moissanite-6H (carborundum), (11-20) plane strained biaxially by +0.8% by GFN1-xTB (tight binding) -> volume 11.4 Å³ per atom [experiment: unstrained SiC (6-layer polytype, P63mc): volume 10.36 Å³/atom (diffraction)]